compound  space group  case  method  remark  result  experimental value
CF<sub>4</sub> phase II  -  -  LDA  -  conduction-band effective mass 1.85 mₑ  -
SO<sub>3</sub>  P2<sub>1</sub>/c  uniaxial strain ∥ [001]: +2%, transverse dimensions constant  LDA  -  calculated VBM–CBM gap 5.73 eV  -
ordered Cs<sub>0.5</sub>K<sub>0.5</sub>Te<sub>0.5</sub>Se<sub>0.5</sub>  P3m1  uniaxial strain ∥ [11-20]: +1.2%  r²SCAN  -  conduction-band effective mass 0.37 mₑ  -
TaAs<sub>2</sub>PO<sub>10</sub>  Fmmm  at p = 8 GPa  r²SCAN  -  D<sub>calc</sub> 6.591 g/cm³; mean nearest-neighbor separation 1.721 angstrom; mean bond length between the P site and its 6 nearest neighbours 1.671 angstrom  -
Co6CuAg  Pmm2  at 7.5 GPa  PBEsol+DMFT  -  largest screened d-shell local moment in the paramagnetic phase 1.219 Bohr magnetons; maximum short-time (τ = 0) d-shell moment 1.724 Bohr magnetons; m*/m<sub>band</sub> 3.047  -
KTlO  C2/m  -  LDA  -  conduction-band effective mass 0.38 mₑ  -
SrCaSnPbTe<sub>4</sub>  P2/m  uniaxial strain ∥ [010]: +3%, transverse dimensions constant  MVS  -  conduction-band effective mass 0.28 mₑ  -
Ge<sub>3</sub>Bi<sub>6</sub>SbAs<sub>2</sub>  C2/m  -  r²SCAN  -  mean bond length between the Ge site and its 6 nearest neighbours 2.981 angstrom  -
Cs2InBiI6  Fm-3m, #225  +3% (111) biaxial strain  PBEsol  -  elastic strain energy 3.579 meV per atom; avg. in-plane stress (+ = tension) 0.414 GPa  -
NaCuCdS<sub>2</sub>  P3m1  at p = 1.5 GPa  PET-MAD-S 1.6 (machine-learned potential)  -  volume 19.3 Å3/atom  -
epsilon-FeSi  -  at p = 4 GPa  LDA  doubtful: the gap is so narrow that the bands may be crossed or inverted  calculated VBM–CBM gap 0.11 eV  FeSi (cubic, P213) at ambient pressure: band gap 0.06 eV (single crystal, electrical resistivity)
B19 TiAu  -  uniaxial strain ∥ [010]: -1.5%  LDA (VWN)  -  calculated VBM–CBM gap 0.00 eV  -
Zr<sub>5</sub>Cu<sub>2</sub>Zn  I4/mmm  -  PBEsol  -  volume 18.2 Å3/atom  -
FePt<sub>2</sub>Ni  P4/mmm  [110]–[001] shear strain: +6.75%  r²SCAN-L  -  total magnetic moment per atom 1.21 μ_B/atom  -
Mg<sub>4</sub>CdZnS<sub>6</sub>  P2/m  at p = 2 GPa  r²SCAN  -  volume 17.5 Å3/atom  -
NiPtTe<sub>10</sub>  C2/m  -1% biaxial strain parallel to (001)  r²SCAN  -  calculated VBM–CBM gap 0.00 eV  -